Formula  Space group  Case  Method  Remark  Highest Γ-point phonon frequency [1/cm]  experiment
Lu3O7Ta  C222_1  -  r²SCAN  without LO-TO splitting  912  -
Mg2S4SeZn3  R3m  keeping the Mg2Cd3S4Se lattice  PET-OMAD-S (machine-learned potential)  without LO-TO splitting  339  -
Ag2BaP2Sr  P-3m1  ε_biax = -2.4% in the (0001) plane  PBEsol  without LO-TO splitting  273  -
HSe2Ta  R3m  keeping the TaS2H lattice  r2SCAN+D3(BJ)  without LO-TO splitting  1451  -
AgHg2BSe4  I-4  +1.6% biaxial strain in the (001) plane, other dimensions held  optPBE-vdW  without LO-TO splitting  479  -
AuP  Imma  -  PBEsol  without LO-TO splitting  504  -
CaCuPtSi2  I-4m2  ε_biax = -1.2% in the (001) plane  HSE06  without LO-TO splitting  402  -
AsCa2Rh3  R-3m  ε_biax = +1% in the (0001) plane  HSE06  without LO-TO splitting  260  -
PdS2Ta  R-3m  -  PBEsol  without LO-TO splitting  458  -
AsI4Sb3Te4  Cm  -  HSE06+D3(BJ)  without LO-TO splitting  205  -
Ca2IrZnC  P4/mmm  -  vdW-DF-cx  without LO-TO splitting  815  -
terbium oxysulfide  P-3m1  -  PBEsol  without LO-TO splitting  437  -
MgZn3S4  P3m1  -  PET-OMat-S (machine-learned potential)  without LO-TO splitting  377  -
GaLi2O4Sc  I-4  -  HSEsol  without LO-TO splitting  706  -
ScSe3Y  P2_1/m  keeping the ScBiSe3 lattice  HSE06  without LO-TO splitting  299  -
Ca4ClHN2  R-3m  -  r²SCAN  without LO-TO splitting  834  -
Na2Rb2SeTe  P4mm  keeping the Cs2Na2SeTe lattice  PBEsol  without LO-TO splitting  177  -
AlIn5N6  R3  -  PET-OMAD-S (machine-learned potential)  without LO-TO splitting  618  -
Hf2V2CN3  Pmm2  -  PET-OMat-S (machine-learned potential)  without LO-TO splitting  652  -
laurite (ruthenium disulphide)  -  3 GPa  r²SCAN  without LO-TO splitting  440  -
SrBa2PbTeSe3  Pm  -  PBEsol  without LO-TO splitting  146  -
gallium(III) nitride  P4_2/mnm  -  PBEsol  without LO-TO splitting  728  GaN (F-43m): highest zone-centre phonon = 552 cm⁻¹
CrTa3  P4/mmm  -  optPBE-vdW  without LO-TO splitting  247  -
Mg3Nb2O8  C2/m  -  r²SCAN  without LO-TO splitting  853  -